Compound; Space group; Case; Method; Remark; Result; experimental value
MgZrRhIn; F4̄3m, cubic; neutral Mg(Zr), periodic cell with 32 atoms; HSE06; doubtful; "calculated widest gap near the Fermi level 0.426 eV; net spin moment of the cell 2 μB"; -
MgP₂; Pna2₁, orthorhombic; -; HSE06; -; "calculated widest gap near the Fermi level 2.040 eV; calculated gap between filled and empty levels 2.040 eV"; -
Ca₂LaAgF₈; I4/mmm, tetragonal; neutral V(Ca), periodic cell with 24 atoms; HSE06; -; "calculated widest gap near the Fermi level 4.413 eV; calculated gap between filled and empty levels 2.751 eV; net spin moment of the cell 2 μB; largest spin moment on one atom 0.665 μB"; -
trigonal KLiSO₄; -; -; PBEsol; -; "calculated widest gap near the Fermi level 5.449 eV; calculated gap between filled and empty levels 5.449 eV"; -
Ag₃AsS₄; I4̄2m, tetragonal; -; PBEsol; -; "calculated widest gap near the Fermi level 0.216 eV; calculated gap between filled and empty levels 0.216 eV"; -
B1 GaN; -; Al(Ga), 3.7% Al doping; TASK; -; "calculated widest gap near the Fermi level 2.013 eV; calculated gap between filled and empty levels 2.013 eV"; undoped GaN (wurtzite, P63mc): band gap 3.5 eV
Ca₂MnBr₆; -; neutral V(Ca) in a sheet, periodic cell with 27 atoms; HSE06; -; "calculated widest gap near the Fermi level 2.326 eV; calculated gap between filled and empty levels 1.395 eV; net spin moment of the cell 13 μB; largest spin moment on one atom 4.614 μB"; -
Ga2SiS; I-42d; In substituting for Ga, 1 in 20; HSE06; -; "calculated widest gap near the Fermi level 2.077 eV; calculated gap between filled and empty levels 2.077 eV"; -
Pb7S3Se3Te; P1; Ga substituting for Pb (site 2 of 7), 1 in 14; PBEsol; -; "calculated widest gap near the Fermi level 0.330 eV; calculated gap between filled and empty levels 0.000 eV"; -
Sc₂BiSbTe₆; P1, triclinic; Ti(Sc) (site 2 of 2), 1-in-6 replacement; rVV10; doubtful; calculated widest gap near the Fermi level 0.201 eV; -
Rb₄HCl₃; Cmmm, orthorhombic; I(Cl) (site 1 of 2), 1-in-12 replacement; HSEsol; -; "calculated widest gap near the Fermi level 4.522 eV; calculated gap between filled and empty levels 4.522 eV"; -
ε-InSe; P6̄m2, hexagonal; Na(Se) (site 2 of 2), 1-in-16 replacement; DD-RSH-CAM; doubtful; "calculated widest gap near the Fermi level 0.548 eV; net spin moment of the cell 0.500 μB; largest spin moment on one atom 0.047 μB"; undoped InSe (P-6m2): band gap 1.31 eV (4 K, near-band-edge photoluminescence peak)
cubic KTaO₃; -; Rh(Ta), 1-in-8 replacement; HSE06; -; "calculated widest gap near the Fermi level 1.389 eV; calculated gap between filled and empty levels 0.741 eV; net spin moment of the cell 2 μB; largest spin moment on one atom 1.074 μB"; KTaO3 (Pm-3m): band gap 3.5 eV (n-type)
ordered Cd₀.₅Hg₀.₅S; Pna2₁, orthorhombic; -; HSE06; -; "calculated widest gap near the Fermi level 1.317 eV; calculated gap between filled and empty levels 1.317 eV"; -
Ga₄Al₂PAs₅; R3, rhombohedral; -; DD-RSH-CAM; -; "calculated widest gap near the Fermi level 1.784 eV; calculated gap between filled and empty levels 1.784 eV"; -
Hg₂B₂₃P₁₀As₁₀Sb₅; P1, triclinic; near configuration; r2SCANh; -; "calculated widest gap near the Fermi level 0.605 eV; calculated gap between filled and empty levels 0.605 eV"; -